According to HSE06@PBE, stishovite (silicon(IV) oxide) has a calculated energy band gap of 7.70 eV. Experimentally, it has an optical gap of 8.75 eV (single crystal, 290 K, optical absorption threshold). At the r²SCAN level, a (100)-oriented surface of LaCoO3 (lanthanum cobaltate) in Pnma (film 10.6 angstroms in thickness) shows a calculated energy band gap of 0.00 eV. As measured, bulk LaCoO3 (perovskite, R-3c) has a band gap of 0.8 eV (approximate value). According to HSE, a (11-20)-oriented surface of SrMgPd4Sn2 in R-3m (film 4.5 angstroms in thickness) has a calculated energy band gap of 0.00 eV. According to r2SCAN+D3(BJ)-ATM, a (100)-oriented surface of NbPd8 in I4/mmm (film 8.2 angstroms in thickness) has a calculated energy band gap of 0.00 eV. According to HSE12, the (110) surface of Zr5In3 in Fmmm (5.1 Å film) has a calculated energy band gap of 0.00 eV. According to r²SCAN, CsKTaBr4I2 in I-4m2 has a calculated energy band gap of 0.00 eV. According to r2SCAN+rVV10, NiPd3Cu2Sn2 in Pmmm has a calculated energy band gap of 0.00 eV. At the HSEsol level, an ultrathin sheet of SrO4Cl2 in Ccce (1 monolayer) shows a calculated energy band gap of 4.77 eV. At the HSE level, a (101)-oriented surface of Fe2CoPd3 in P4/mmm (film 10.3 angstroms in thickness) shows a calculated energy band gap of 0.00 eV. According to HSE, HoIn3 in Pm-3m has a calculated energy band gap of 0.00 eV. According to GGA-PBEsol, a (10-10)-oriented surface of BaAu5 in P6/mmm (film 12.0 angstroms in thickness) has a calculated energy band gap of 0.00 eV. As measured, bulk BaAu5 (P6/mmm) has a band gap of 0 eV (a metal, no gap). According to HSE, Y4SbP2Bi in P4/mmm has a calculated energy band gap of 0.00 eV.